DFT-PBEsol predicts that V4GeSn3 (No. 8) (remark: without LO-TO splitting) has a highest phonon wavenumber at q = 0 (without LO–TO splitting) of 292 1/cm.
DFT-PBEsol predicts that rock-salt RbH (Fm-3m) (remark: without LO-TO splitting) has a highest phonon wavenumber at q = 0 (without LO–TO splitting) of 434 1/cm.
MACE-MPA-0 (machine-learned potential) predicts that CdZnTe2 (R3m) (-2.25% biaxial strain in the (0001) plane, other dimensions held) (remark: without LO-TO splitting) has a highest phonon wavenumber at q = 0 (without LO–TO splitting) of 168 1/cm.
DFT (r2SCAN) gives silver cobalt oxide (No. 166) (-0.75% [0001] uniaxial strain) (remark: without LO-TO splitting) a highest phonon wavenumber at q = 0 (without LO–TO splitting) of 674 1/cm.
DFT-PBEsol gives BiOF (R-3m) (-2.4% biaxial strain in the (0001) plane) (remark: without LO-TO splitting) a highest phonon wavenumber at q = 0 (without LO–TO splitting) of 466 1/cm.
DFT-PBE gives intermetallic FeAl2 (No. 139) (lattice fixed to that of RuAl2) (remark: without LO-TO splitting) a highest phonon wavenumber at q = 0 (without LO–TO splitting) of 412 1/cm.
DFT-PBE predicts that MgZnO2 (P-4m2) (-1.5% biaxial strain in the (001) plane) (remark: without LO-TO splitting) has a highest phonon wavenumber at q = 0 (without LO–TO splitting) of 527 1/cm.
SevenNet-0 (machine-learned potential) predicts that CoPtAsI (No. 156) (remark: without LO-TO splitting) has a highest phonon wavenumber at q = 0 (without LO–TO splitting) of 264 1/cm.
DFT (LDA) gives Mg2CdZnO4 (magnesium cadmium zinc oxide) (No. 156) (remark: without LO-TO splitting) a highest phonon wavenumber at q = 0 (without LO–TO splitting) of 630 1/cm.
MACE-MPA-0 (machine-learned potential) gives a sheet of H2MnO2 (remark: without LO-TO splitting) a highest phonon wavenumber at q = 0 (without LO–TO splitting) of 3721 1/cm.
PBE+D3(BJ) predicts that trigonal tellurium (-1.5% (0001) biaxial strain) (remark: without LO-TO splitting) has a highest phonon wavenumber at q = 0 (without LO–TO splitting) of 123 1/cm. As measured, unstrained Te (crystalline tellurium (helical chains), P3121) has a highest zone-centre phonon of 144 cm⁻¹ (Raman spectroscopy).
PET-OMat-S (machine-learned potential) predicts that W4CoNi (R-3m) (remark: without LO-TO splitting) has a highest phonon wavenumber at q = 0 (without LO–TO splitting) of 227 1/cm.